DFT results

[HSE06+BSE] boron monoselenide, isolated sheet: electron–hole binding energy of the lowest direct excitonic state = 0.833 eV, energy of the first bright exciton = 3.231 eV
[B1WC] strontium monoxide (P63/mmc, No. 194): calculated bandgap energy = 4.33 eV; vs measured: SrO (Fm-3m): band gap = 5.7 eV
[LDA] intermetallic Mo3Ir (Pm-3n, No. 223) (remark: doubtful: it includes the strain energy of another functional's geometry): E_f = -0.09 eV per atom
[HSE06+D3] SnSeS (P3m1, No. 156), superlattice with 4/4 periodicity: calculated bandgap energy = 1.32 eV; vs measured: SnSeS (alloy, P-3m1): band gap = 1.59 eV (nanostructure, diffuse reflectance)
[LDA (VWN)] intermetallic BaMg2Co (Cmcm, No. 63): DOS within ~0.4 eV of EF = 0.972 states/eV per atom, highest spin magnetic moment among all atomic sites = 0.000 Bohr magnetons
[SG4] Ca2PtRhSi2 (P21/m), 2 + 2 superlattice: cell volume per atom = 19.3 A^3/atom
[r²SCAN] intermetallic TiPt4 (R-3m, No. 166): ρ_calc = 17.93 g/cm^3, mean nearest-neighbor separation = 2.717 Å, lattice parameter a = 2.792 Å, unit-cell edge length c = 34.06 Å, Pt–neighbour distance averaged over the 12 closest atoms = 2.804 Å
[SevenNet-l3i5 (machine-learned potential)] La2Lu2SiGeO (I4mm, No. 107), superlattice with 1/1 periodicity: elastic Debye temperature θD = 246.7 K
[PET-MAD-S 1.6 (machine-learned potential)] HfLi2AgAuHg (Pm, No. 6), superlattice with 1/1 periodicity: E_f = -0.18 eV per atom
[r²SCAN] YAgTe2 (P-3m1): E_f = -1.09 eV per atom
[PET-MAD-S 1.6 (machine-learned potential)] AgGa3AsPSe2 (Pmm2), 3 + 3 superlattice: E_f = -0.49 eV per atom
[MGGAC] intermetallic HfFeZn2Ag2 (Imm2, No. 44), superlattice with 1/1 periodicity: DOS within ~0.4 eV of EF = 0.455 states/eV per atom, spin polarization around the Fermi energy = -59.93 %, highest spin magnetic moment among all atomic sites = 2.895 Bohr magnetons
[PET-OMat-S (machine-learned potential)] intermetallic FeNi4Pt (Amm2, No. 38): GH = 92.38 GPa, VRH-averaged elastic modulus E = 237.3 GPa, highest Gamma-point phonon wavenumber of the calculated cell = 268.2 cm-1, Poisson's ratio (Hill) = 0.284, vL (polycrystal) = 5.193 km/s, shear sound speed (polycrystalline) = 2.850 km/s
[r²SCAN] strontium iridium boride SrIr2B2 (Fddd, No. 70): lattice parameter a = 6.067 Å, b-axis lattice constant = 9.436 Å, unit-cell edge length c = 10.74 Å, ρ_calc = 10.66 g/cm^3, mean nearest-neighbor separation = 2.304 Å, Ir–neighbour distance averaged over the 4 closest atoms = 2.136 Å; vs measured: a = 10.723 Å (on the paper's own axes)
[HISS] Y4AlGaSn4 (Pmmn), 2 + 2 superlattice: calculated bandgap energy = 0.00 eV
[PBEsol] Sr2Pt6BC (P4mm, No. 99), superlattice with 1/1 periodicity: B0 = 169 GPa
[CAM-B3LYP] chalcopyrite CdSiAs2 (I-42d): calculated bandgap energy = 3.72 eV; vs measured: band gap = 1.55 eV (chalcopyrite, 298 K, direct)
[r²SCAN] Hf8VMo (P21/m), 2 + 2 superlattice: E_f = 0.06 eV per atom
[HSE06+D3(BJ)] Ni3GeTe2, sheet, two layers, turned 180°, Te over Ge: DOS within ~0.2 eV of EF = 0.383 states/eV per atom
[SCAN] lanthanum orthotantalate (P2/c, No. 13): calculated bandgap energy = 4.39 eV
[HSE06] intermetallic Zr8NiPtAl2 (P422, No. 89): cell volume per atom = 20.1 A^3/atom
[M06-SX] Cs2HfF4Br2 (C2/m, No. 12): calculated bandgap energy = 6.40 eV
[HSE06] Sr2Y2CuAgSeSTe4 (Amm2), 1 + 1 superlattice: calculated bandgap energy = 1.54 eV
[HSE06] Mg2RuCu (P4/mmm): cell volume per atom = 14.9 A^3/atom
[PET-OMAD-S (machine-learned potential)] Cd2Ti4SiC (P2/m, No. 10), superlattice with 1/1 periodicity: cell volume per atom = 16.6 A^3/atom
[PBEsol] Mg2Zn2S2SeTe (Pm, No. 6), superlattice with 2/2 periodicity: cell volume per atom = 23.8 A^3/atom
[r²SCAN] intermetallic Zr2Nb2AlGa (P4/nmm, No. 129), superlattice with 2/2 periodicity: DOS within ~0.4 eV of EF = 0.804 states/eV per atom
[LDA] rubidium zirconium bromide Rb2ZrBr6 (Fm-3m, No. 225) (remark: doubtful): electron band mass = 0.90 m₀
[PET-OMat-S (machine-learned potential)] intermetallic Nb2RuPt3 (R-3m, No. 166): GH = 110.2 GPa, VRH-averaged elastic modulus E = 285.3 GPa, elastic tensor component C11 = 405.9 GPa, elastic tensor component C12 = 180.6 GPa, elastic tensor component C13 = 136.3 GPa, elastic tensor component C33 = 375.5 GPa
[LDA] Sr2Zn2In4SnPb (P4mm), 1 + 1 superlattice: calculated bandgap energy = 0.00 eV
[PBEsol] HfNbSi2C4 (Pm), 2 + 2 superlattice: E_f = -0.01 eV per atom
[WC] intermetallic Fe3Ir4Cu (P4/mmm, No. 123) (remark: not the ground state): net magnetic moment μ = 0.67 μB per atom